{"formula": "rhombohedral NbHf₄CN₄", "sg": "#160", "case": "in the Ti₄NbCN₄ lattice", "xc": "BEEF-vdW", "average DOS within approximately ±0.2 eV of the Fermi level [states/eV per atom]": 0.260}
{"formula": "Zn5SeTe4", "sg": "I-4", "xc": "PET-MAD-S 1.6 (machine-learned potential)", "ΔHf [eV per atom]": -0.64}
{"formula": "tetragonal BiIn", "sg": "#129", "case": "-1.2% isotropic strain within the (100) plane", "xc": "MS0", "V/N [Å3/atom]": 29.5, "experimental value": "unstrained BiIn (P4/nmm): volume 29.88 Å³/atom (diffraction)"}
{"formula": "chalcopyrite AgGaS2", "sg": "I-42d", "xc": "TASK", "directional harmonic mean hole mass ⟨1/mh*⟩⁻¹ [mₑ]": 0.649}
{"formula": "hexagonal CTe₂", "sg": "#194", "xc": "DFT (LDA)", "average DOS within approximately ±0.2 eV of the Fermi level [states/eV per atom]": 0.533}
{"formula": "tetragonal Cu₃PSe₄", "sg": "#121", "xc": "DFT (LDA)", "ΔHf [eV per atom]": -0.14}
{"formula": "orthorhombic PdBa₂S", "sg": "#74", "xc": "PET-OMat-S (machine-learned potential)", "S-wave velocity of the polycrystalline material [km/s]": 1.880, "θD^el [K]": 191.3}
{"formula": "tetragonal Co₈WTiTa₂", "sg": "#115", "case": "external pressure of 6 GPa", "xc": "N12", "average DOS within approximately ±0.4 eV of the Fermi level [states/eV per atom]": 1.567, "spin polarisation near the Fermi level [%]": -7.43, "largest local spin magnetic moment μ_spin [μB]": 0.270}
{"formula": "monoclinic BiK₅O₅", "sg": "#12", "xc": "DFT (r2SCAN)", "CBM effective mass [mₑ]": 0.54}
{"formula": "orthorhombic HgZn₃Ca₃", "sg": "#44", "xc": "DFT (r2SCAN)", "ρ_calc [g/cc]": 4.892, "average nearest-neighbor distance [Å]": 2.856, "unit cell dimension a [Å]": 3.960, "b-axis lattice constant [Å]": 4.484, "lattice parameter c [Å]": 19.76, "average of the 3 shortest interatomic distances from the Hg site [Å]": 2.700}
{"formula": "monoclinic FeLa₂MgO₆", "sg": "#12", "xc": "WC", "magnetic moment per atom [μB per atom]": 0.20}
{"formula": "monoclinic BiCuBaS₃", "sg": "#11", "xc": "MACE-MPA-0 (machine-learned potential)", "remark": "without LO-TO splitting", "highest-frequency Γ mode without LO–TO splitting [cm^-1]": 264}
{"formula": "tetragonal CdGeAs₂", "sg": "#122", "case": "in the CdGeP₂ lattice", "xc": "MVS", "calculated band gap [eV]": 1.60, "experimental value": "unstrained CdGeAs2 (I-42d): band gap 0.53 eV"}
{"formula": "monoclinic Sn₂ZrS₄Se₂", "sg": "#8", "case": "under uniaxial strain of +2.4% in the [010] direction", "xc": "rev-vdW-DF2", "remark": "doubtful: the gap is so narrow that the bands may be inverted", "CBM effective mass [mₑ]": 0.47}
{"formula": "triclinic Ti₄CaSrO₁₀", "sg": "#1", "xc": "MACE-MPA-0 (machine-learned potential)", "bulk modulus B [GPa]": 88}
{"formula": "LiICl2", "sg": "P63/mmc", "xc": "evGW@r2SCAN", "calculated band gap [eV]": 4.15}